## V6GeAs (space group Pm-3, cubic)
r2SCAN+rVV10 results
total magnetic moment per atom: 0.00 μB/atom

## BaCu2 (space group P6/mmm)
r2SCAN+rVV10 results
E_form: 0.03 eV/atom

## PbPo (space group Fm-3m, cubic), (100) surface plane
r2SCAN+rVV10 results
ionisation energy: 4.61 eV

## Cu6Be7 (space group R-3m)
DFT-r2SCAN results
volume: 9.4 Å³/atom

## Mo2O5 (space group Cmm2, orthorhombic)
r2SCAN+U results
shear modulus μ: 53 GPa
modulus of elasticity: 140 GPa

## CsHgF4 (space group C2/c, monoclinic)
r2SCAN+rVV10 results
remark: the magnetic order is undecided
total magnetic moment per atom: 0.17 μB/atom

## GeSiTe3 (space group R-3, rhombohedral)
r2SCAN+rVV10 results
total magnetic moment per atom: 0.00 μB/atom

## SrHg3Ti4O12 (space group R3, rhombohedral)
DFT-r2SCAN results
theoretical density: 7.67 g cm⁻³
energy above the lowest-energy combination of other phases: 59 meV atom⁻¹
E_coh: 5.22 eV/atom

## HfTa2N (space group P4/nmm, tetragonal)
the bands' velocities (r2SCAN, with PBEsol's spin-orbit correction) results
r2SCAN plasma energy including any spin-orbit correction: 4.42 eV

## Li2CN2 (space group I4/mmm, tetragonal)
DFT-r2SCAN results
E_form: -0.77 eV/atom

## SnSe (space group P-43m, cubic), non-spin-polarized
DFT-r2SCAN results
volume: 27.9 Å³/atom
lab value: SnSe (Fm-3m): volume = 27.27 Å³/atom (diffraction)

## AgSe (space group R-3m, rhombohedral), (11-23) surface plane
DFT-r2SCAN results
electron work function: 5.06 eV